[sX-LDA] AgAlS₂ (Fdd2): calculated electronic band gap = 2.88 eV; vs observed: AgAlS2 (I-42d): band gap 3.13 eV (single crystal, room-temperature gap)